Simulation summary

Within DFT-PBE, the (11-20) surface of Cd2Mn3Te5 (R3m) (6.8 Å film) (remark: not the ground state) is found to have a WF of 4.66 eV. the (1 1 0) FeNi2 surface (I4/mmm, no. 139) (t_film = 5.3 Å) was studied in AM05, where its WF equals 4.45 eV. Within DFT (LDA), a nanosheet of orthorhombic tungsten ditelluride (2L) is found to have a WF of 4.60 eV. Experimentally, WTe2 (Pmn21) has a work function of 4.9 eV ((001) face, laser ARPES). the (1 1 0) CsCl-type ScRu surface (t_film = 11.3 Å) was studied in DFT-PBEsol, where its WF equals 3.76 eV.